DFT results

| Crystal | Symmetry | Case | Functional | Remark | Result | lab value |
|---|---|---|---|---|---|---|
| Rb2Li2SeTe | P4mm | - | r²SCAN | - | G_VRH 11.87 GPa; polycrystalline Young's modulus (Hill) 30.09 GPa; elastic stiffness constant C11 41.70 GPa; elastic stiffness constant C12 9.93 GPa; elastic stiffness constant C13 14.39 GPa; elastic stiffness constant C33 33.81 GPa | - |
| niobium diselenide | P63/mmc | Sb_Se (site 2 of 2), sublattice concentration 1/32 | BEEF-vdW | doubtful: it includes the strain energy of another functional's geometry | substitution energy E_sub 1.85 eV | - |
| Fe2CoPt3 | - | (010) surface slab, approximately 11 Å in thickness, {110}-oriented with respect to the parent tetragonal axes | GGA-PBEsol | - | DOS within ~0.2 eV of EF 0.944 states/eV per atom; spin polarization around the Fermi energy -55.50 %; highest spin moment of any atom 3.122 μ_B | - |
| NbNi2 | P63/mmc | - | HSE03 | - | DOS within ~0.4 eV of EF 1.074 states/eV per atom | - |
| Zn2NI | Pnma | - | GGA-PBEsol | - | cell volume per atom 19.3 Å³ per atom | - |
| TaRuSi | P21/m | - | r²SCAN | - | a-axis lattice constant 6.409 Å; cell parameter along the b axis 3.732 Å; c 10.99 Å; mass per unit volume 11.76 g/cm³; average nearest-neighbor distance 2.485 Å; cell angle beta (conventional cell) 90.86 degrees | - |
| Y4ScS4(101) | I4/m | 9.1 Å thick film | HSE | - | theoretical Eg 0.00 eV | - |
| Ga3Al3As4Sb2 | Pmm2 | Ga_Sb⁰ (site 2 of 2), 24-atom simulation cell, with respect to the elemental phases | HSE | doubtful: it includes the strain energy of another functional's geometry | formation energy E_f 1.86 eV | - |
| SbAsTe3 | C2/m | isolated sheet, 1L nanosheet | HSE06+D3 | - | theoretical Eg 0.74 eV | - |
| SnSiGe2 | P-4m2 | Ge_Si⁰, 32-atom simulation cell, with respect to the elemental phases | HSE | doubtful: it includes the strain energy of another functional's geometry | formation energy E_f -0.11 eV | - |
| Cs5H4Br | C2/m | - | HSE | - | theoretical minimum vertical band gap 3.855 eV | - |
| Ba3SnO | Imma | S_O, sublattice concentration 1/6 | HSE | - | theoretical energy separation between the highest filled and lowest empty states 0.094 eV | - |
| BaAg2Ge2 | I4/mmm | (100) surface, 6.8 Å film | HSE | - | DOS within ~0.2 eV of EF 0.336 states/eV per atom | - |
| MgZrZn2 | - | (110) surface slab, thickness: approx. 9 Å | GGA-PBEsol | - | a-axis lattice constant 4.394 Å; cell parameter along the b axis 7.181 Å; average nearest-neighbor distance 2.787 Å; thickness between the outermost atoms 7.141 Å | - |
| AuAg8In3 | P3m1 | Ni substituting for Ag (site 7 of 8), 1 in 32 | SevenNet-0 (machine-learned potential) | - | substitution energy E_sub 0.47 eV | - |
| zinc diarsenide | P43212 | In_Zn, sublattice concentration 1/16 | r²SCAN | - | theoretical widest DOS gap near the Fermi level EF 1.145 eV; theoretical energy separation between the highest filled and lowest empty states 0.000 eV | undoped ZnAs2 (P21/c): band gap 0.98 eV (300 K, exciton line in transmission plus binding energy) |
| NiFe | I41/amd | (101) surface, 12.5 Å film | HSE | - | theoretical Eg 0.00 eV | - |
| Nb3Al2C | P4132 | Mn substituting for Nb, 1 in 12 | revTPSS | doubtful: the moment doesn't fit the electron count, so bands are partly filled on this k-mesh | total spin moment per cell 2.443 μ_B; highest spin moment of any atom 2.656 μ_B | - |
| Ta4MoS3Se7 | Cm | As substituting for S (site 3 of 3), 1 in 9 | HSE06+D3(BJ) | - | DOS within ~0.4 eV of EF 0.431 states/eV per atom | - |
| SrFeO6I | P312 | (11-20) surface, 7.8 Å film | GGA-PBEsol | not the ground state; doubtful: the cell isn't fully relaxed | highest spin moment of any atom 2.281 μ_B | - |
| Mg3CdSn2O6 | Pm | Va_Mg⁰ (site 1 of 3), 24-atom simulation cell | r²SCAN+D3(BJ) | - | theoretical widest DOS gap near the Fermi level EF 0.665 eV; theoretical energy separation between the highest filled and lowest empty states 0.665 eV | - |
| Pd5Cu2Sb | Fmmm | - | OFR2 | - | DOS within ~0.4 eV of EF 0.550 states/eV per atom | - |
| La2RuSi(11-20) | R3m | 4.2 Å thick film | HSE | - | workfunction 3.33 eV | - |
| germanium | R-3m | - | r²SCAN+SOC | doubtful: the k-mesh, or the interpolation on it, may be too coarse | DOS within ~0.4 eV of EF 0.537 states/eV per atom | - |
| Bi3Sb2Te2(110) | C2/m | 8.5 Å thick film | r²SCAN | - | γ_surf 0.28 J m-2 | - |
| Li2SrSe2 | P-3m1 | neutral Sr interstitial, 30-atom cell | PBEsol0 | - | theoretical widest DOS gap near the Fermi level EF 3.574 eV; theoretical energy separation between the highest filled and lowest empty states 0.000 eV | - |
| Zr2WTi2C5 | R-3m | B substituting for C (next to 6 Ti), 1 in 20 | r²SCAN | - | substitution energy E_sub 1.11 eV | - |
| orthorhombic copper germanium selenide | - | - | optB88-vdW | - | DOS within ~0.4 eV of EF 0.206 states/eV per atom | - |
| BeCd3Te2Se2 | Cmm2 | - | r²SCAN-L | - | heat of formation -0.58 eV/atom | - |
| Na2ZnPH(010) | P21/m | 9.9 Å thick film | HSE | - | slab thickness d between the centres of the outermost atoms 8.457 Å; shortest nearest-neighbor distance 1.678 Å | - |
| FeCo5(101) | P4/mmm | 14.3 Å thick film | HSE12 | - | highest spin moment of any atom 3.330 μ_B | - |
| LaFeSi3(100) | I4mm | 6.2 Å thick film | r²SCAN+rVV10 | - | DOS within ~0.2 eV of EF 0.684 states/eV per atom | - |